DFT results

Within PBEsol, GaAl3N4 (P-43m) (at 8 GPa) (remark: without LO-TO splitting) is found to have a highest-frequency Γ mode without LO–TO splitting of 735 cm-1.
Within PBE, a freestanding sheet of HfSTe (biaxially strained in plane by +1%) (remark: without LO-TO splitting) is found to have a highest-frequency Γ mode without LO–TO splitting of 276 cm-1.
B2 InPd (under uniaxial strain of -1.5% in the [001] direction) was studied in PBEsol (remark: without LO-TO splitting), where its highest-frequency Γ mode without LO–TO splitting equals 147 cm-1.
AlAs5Ga6P2 (Cm, no. 8) was studied in GFN1-xTB (tight binding) (remark: without LO-TO splitting), where its highest-frequency Γ mode without LO–TO splitting equals 385 cm-1.
Within Tersoff (force field), ordered Si0.5Ge0.5 (R-3m, no. 166) (remark: without LO-TO splitting) is found to have a highest-frequency Γ mode without LO–TO splitting of 502 cm-1. Experimentally, Si0.5Ge0.5 (diamond-type random alloy, Fd-3m) has a highest zone-centre phonon of 490 cm⁻¹ (film, 300 K, Raman scattering).
Within MACE-MPA-0 (machine-learned potential), Cu2O4SnZn (P-3m1, no. 164) (remark: without LO-TO splitting) is found to have a highest-frequency Γ mode without LO–TO splitting of 658 cm-1.
ordered Cd0.5Zn0.5Se0.5Te0.5 (Pmm2, no. 25) (ε_biax = -2.4% in the (100) plane) was studied in BLYP+D3 (remark: without LO-TO splitting), where its highest-frequency Γ mode without LO–TO splitting equals 200 cm-1.
A freestanding sheet of I2Mg (+1.6% in-plane uniaxial strain perpendicular to the shortest lattice vector) was studied in vdW-DF-cx (remark: without LO-TO splitting), where its highest-frequency Γ mode without LO–TO splitting equals 302 cm-1.
zinc blende ClCu was studied in MS2 (remark: without LO-TO splitting), where its highest-frequency Γ mode without LO–TO splitting equals 154 cm-1. In experiments on it, the highest zone-centre phonon is 166 cm⁻¹ (4.2 K, inelastic neutron scattering).
A freestanding sheet of MoReS4 was studied in PET-OMAD-S (machine-learned potential) (remark: without LO-TO splitting), where its highest-frequency Γ mode without LO–TO splitting equals 404 cm-1.
Within MACE-MPA-0 (machine-learned potential), ordered CuSn0.5Si0.5O3 (R3, no. 146) (remark: without LO-TO splitting) is found to have a highest-frequency Γ mode without LO–TO splitting of 634 cm-1.
CoNiSn4 (R-3m, no. 166) was studied in PET-OMat-S (machine-learned potential) (remark: without LO-TO splitting), where its highest-frequency Γ mode without LO–TO splitting equals 181 cm-1.
HfN4Sc3 (Pm-3m, no. 221) was studied in PBE (remark: without LO-TO splitting), where its highest-frequency Γ mode without LO–TO splitting equals 534 cm-1.
Ba2CaO6W (I4/m, no. 87) was studied in PBEsol (remark: without LO-TO splitting), where its highest-frequency Γ mode without LO–TO splitting equals 815 cm-1. Experiment gives it a highest zone-centre phonon of 834 cm⁻¹ (powder, Raman).
Within PET-OMAD-S (machine-learned potential), Ga2NbSc (Pmm2, no. 25) (remark: without LO-TO splitting) is found to have a highest-frequency Γ mode without LO–TO splitting of 270 cm-1.
Within PET-OMat-S (machine-learned potential), ordered HgSe0.5Te0.5 (P3m1, no. 156) (remark: without LO-TO splitting) is found to have a highest-frequency Γ mode without LO–TO splitting of 146 cm-1.